According to DFT-PBE, rhombohedral ordered HgSe0.5Te0.5 (No. 160) has a cell length a of 4.577 Å, a c lattice constant of 22.38 Å, a mass density of 7.458 g/cm3 and a mean nearest-neighbour (NN) spacing of 2.756 Å. According to r2SCAN0, tetragonal Sr6SiN2S (No. 123) has a calculated energy gap of 1.60 eV. At the LAK level, tetragonal Pb2ZrTaO6 (No. 123) (remark: doubtful: it includes the strain energy of another functional's geometry) shows a formation energy per atom of -2.58 eV/atom. At the DFT-PBE level, cubic Cs2CuAsI6 (No. 225) (remark: without LO-TO splitting) shows a highest optical phonon frequency at Γ of 126 1/cm. At the DFT (LDA) level, monoclinic Sc2In3GaN6 (No. 8) (remark: doubtful: it includes the strain energy of another functional's geometry) shows a formation energy per atom of -0.80 eV/atom. At the DFT (LDA) level, hexagonal VNbS4 (No. 187) (-2.4% biaxial strain in the (0001) plane) shows a density of states within about 0.2 eV of the Fermi energy of 0.920 states/eV per atom, a spin polarization near the Fermi level of -5.37 % and a largest local magnetic moment (spin contribution) of 0.219 μ_B. At the DFT-PBE level, monoclinic ordered Ge1.5Si1.5N4 (No. 9) (+1.2% biaxial strain in the (001) plane) shows a maximum first-shell N–neighbour separation r_max of 1.891 Å and a lattice strain perpendicular to the (001) planes of -0.672 %. At the DFT-PBE level, monoclinic zirconia (No. 14) (+2.4% shear strain between [010] and [001]) (remark: doubtful: the differences between the cells may be largely numerical noise or rounding) shows a harmonic average of the effective mass of holes over crystal directions of 2.598 m_e. According to DFT-PBEsol, rhombohedral SiC3 (No. 160) (+0.75% biaxial strain in the (0001) plane) has a cell length a of 2.842 Å, a c lattice constant of 14.01 Å, a mass density of 3.260 g/cm3, a mean nearest-neighbour (NN) spacing of 1.645 Å, a minimum distance from Si to its nearest neighbors of 1.796 Å and a maximum first-shell Si–neighbour separation r_max of 1.889 Å. At the r2SCAN+rVV10 level, rhombohedral ordered NaTa0.5Nb0.5O3 (No. 148) (remark: doubtful) shows an electron effective mass m* of 0.49 m_e. At the DFT (LDA) level, trigonal mercuric oxide (No. 154) shows an atomic volume of 14.3 Å3/atom. In the lab, HgO (Imm2) shows a volume of 16.13 Å³/atom (diffraction). According to WC, orthorhombic bismuth antimonate (No. 65) (at 12 GPa) has a calculated lowest direct bandgap of 1.913 eV. At the DFT-PBEsol level, tetragonal Mn3Ag2Cu5 (No. 123) (+1.6% biaxial strain in the (001) plane) shows a cell length a of 2.859 Å, a c lattice constant of 16.11 Å, a mass density of 8.806 g/cm3, a mean nearest-neighbour (NN) spacing of 2.567 Å, a minimum distance from Mn to its nearest neighbors of 2.521 Å and a maximum first-shell Mn–neighbour separation r_max of 3.068 Å. At the DFT-PBE level, Sn3SiO8 (Immm) shows a calculated lowest direct bandgap of 1.278 eV. At the GFN1-xTB (tight binding) level, SnGe3 (P-3m1) (+3% biaxial strain in the (0001) plane) shows a wavenumber of the lowest-lying optical phonon at the Brillouin zone centre (negative if imaginary) of 32.83 1/cm. According to DFT-PBEsol, tetragonal La2FeCoSi2 (No. 115) (-1.5% biaxial strain in the (001) plane) (remark: doubtful: the average over energy may be far from the value at the Fermi level itself, and can even change the other way) has a density of states within about 0.2 eV of the Fermi energy of 0.488 states/eV per atom.